With MACE-MPA-0+D3(BJ) (machine-learned potential), we obtain for TiSiO4 in I41md a volume of 9 A^3/atom.

Calculations on ordered In1.5Al0.5S3 in R3 with r2SCAN meta-GGA yield a volume of 21 A^3/atom.

With MEAM (force field), we obtain for diamond (carbon) a volume of 6 A^3/atom. As measured, C (Fd-3m) has a volume of 5.67 Å³/atom (303 K, diffraction).

With MACE-MPA-0 (machine-learned potential), we obtain for the ruthenium nickel germanide RuNiGe2 in P2_1 a volume of 14 A^3/atom.